Formula	Symmetry	Case	experimental value	Theory	Remark	Result
Pd2CaP2	I4/mmm	-	-	DFT-PBE	doubtful: it includes the strain energy of another functional's geometry	E_f -0.87 eV per atom
MgZn3O4	P3m1	(11-20) surface, 8.1 Å film	-	PBE+D3(BJ)	doubtful: it includes the strain energy of another functional's geometry	specific surface energy 1.56 J/m²
NiAs-type ScTe	P6_3/mmc	Y_Sc center, biaxial ε∥ = +1% on (0001), doping level 1/18	-	PET-OMat-S (machine-learned potential)	-	ΔE_sub -0.23 eV
NaRb6Cs5O12	Pmm2	-	-	DFT-r2SCAN	doubtful: the cell and its end members may not have kept one structure	alloy formation enthalpy from the Pmmn parent compounds CsRbO2 and RbNaO2 18.87 meV/atom
Al2GaIn2P5	I-4m2	P_i^{×} center, 30-atom host supercell, chemical potentials taken from the elemental phases	-	PET-OMat-S+D3(BJ) (machine-learned potential)	-	E_f 2.76 eV
Na4K4AsPCl2	Pm	Se_Cl center (site 2 of 2), substituted fraction x = 1/4	-	DFT-r2SCAN	-	ΔE_sub 0.58 eV
AlCuNi(11-20) surface	P3m1	4.0 Å thin film	-	DFT-PBEsol	-	average distance from each atom to its closest neighbor 2.404 Å; film thickness measured between the outermost atomic centers 2.934 Å; minimum atomic pair distance r_min 2.332 Å
Ga3P2Sb(010) surface	Imm2	18.2 Å thin film	Ga3P2Sb (alloy, F-43m): band gap 1.65 eV (film)	DFT-PBE	-	calculated Eg 0.50 eV
BiSb3Se6	R3m	P substituting for Se (site 3 of 6), 16.7% P	-	PBE+D3(BJ)	doubtful	lattice constant c 55.16 Å
As2Se3	C2/m	-	As2Se3 (amorphous): optical gap 1.7 eV (optical absorption edge)	PBE+D3(BJ)	-	calculated Eg 0.50 eV
GeSi9C2	Cm	In_Si center (site 4 of 9), substituted fraction x = 1/18	-	DFT-PBEsol	doubtful: it relaxed to a cell whose proportions differ from the given one's by over 8%	ΔE_sub 1.42 eV
InScO3(0001) surface	R-3	9.6 Å thin film	-	DFT-r2SCAN	-	average distance from each atom to its closest neighbor 2.065 Å; film thickness measured between the outermost atomic centers 7.413 Å; minimum atomic pair distance r_min 1.988 Å
NbTaScLuO8	P2	-	-	DFT-r2SCAN	-	hole effective mass (harmonic mean over directions) 2.086 m₀
Hg7SeSTe5	Cm	-	-	SCAN	doubtful: it includes the strain energy of another functional's geometry	E_f -0.16 eV per atom
GeSiN2O	Cm	-	-	HSE03	-	calculated Eg 4.95 eV
WVSi4	Cmmm	-	-	PET-OMAD-S (machine-learned potential)	-	polycrystalline shear modulus in the Voigt-Reuss-Hill approximation 151.9 GPa; modulus of elasticity (Hill average) 362.2 GPa; VRH Poisson's ratio 0.192; polycrystalline longitudinal elastic wave velocity vl 7.339 km/s; transverse wave speed cT in a polycrystalline solid 4.532 km/s; elastic Debye temperature θD 633.2 K
rhombohedral Sb2Te3	R-3m	isolated sheet, 1 ML	-	r2SCAN+D4	-	VBM depth below vacuum 5.09 eV
epsilon-Sn2Au	-	In_Sn center (site 1 of 2), substituted fraction x = 1/16	-	r2SCAN+rVV10	-	density of electronic states g(E) within roughly 0.4 eV on either side of the Fermi level 0.376 states/eV per atom
Ni2LaP2	I4/mmm	Pt_Ni center, substituted fraction x = 1/10	-	revPBE	-	density of electronic states g(E) within roughly 0.4 eV on either side of the Fermi level 0.471 states/eV per atom
SnNiAg2	-	(100)-cut slab, with a thickness of about 9 Å, orientation given in the ordered crystal's own axes	-	DFT-PBEsol	-	lattice parameter a 4.811 Å; length of lattice vector b 5.888 Å; average distance from each atom to its closest neighbor 2.690 Å; z_max − z_min of the atomic positions 7.118 Å
Al2Ga2SiO8	C2/m	V_O^{×} center (next to 2 Al and 1 Si), 26-atom host supercell, chemical potentials taken from the elemental phases	-	DFT-PBE	doubtful: it includes the strain energy of another functional's geometry	E_f 6.33 eV
NbHfSe4	P2/m	isolated sheet, 2L	-	optB86b-vdW	-	density of electronic states g(E) within roughly 0.2 eV on either side of the Fermi level 0.435 states/eV per atom
Ag4WO4	I4/mmm	(001) surface, 7.3 Å film	-	DFT-r2SCAN	-	calculated Eg 0.15 eV
W2SSe3	P3m1	neutral Se-on-S antisite, 24-atom cell, from the pure elements	-	DFT (LDA)	doubtful: it includes the strain energy of another functional's geometry	E_f 0.82 eV
Na3WMo2O6	C2/m	-	-	DFT-PBE	without LO-TO splitting	highest-frequency Γ mode without LO–TO splitting 626 cm^-1
MgO	-	Cu_Mg center, substituted fraction x = 1/27	-	mBJ	-	total spin moment per cell 1 μB; largest local spin magnetic moment μ_spin 0.748 μB
Ga3PAsSb	Imm2	V_Sb^{×} center, 30-atom host supercell, chemical potentials taken from the elemental phases	-	DFT-PBEsol	-	E_f 1.68 eV
hexagonal close-packed Y(10-10) surface	-	6.2 Å thin film	-	MEAM (force field)	-	specific surface energy 1.58 J/m²
Pd2GeSi	Pmn21	(100) surface, 7.0 Å film	-	DFT (LDA)	doubtful: it includes the strain energy of another functional's geometry	specific surface energy 1.44 J/m²
Sb3GaSe4Te2	Cm	isolated sheet, 2L	-	DFT (LDA)	doubtful	VBM depth below vacuum 5.05 eV
Sc2Se3(010) surface	Pnma	5.7 Å thin film	-	PW91	-	VBM depth below vacuum 5.79 eV
NbYO4(001) surface	P2/c	7.9 Å thin film	-	DFT (LDA)	-	VBM depth below vacuum 7.35 eV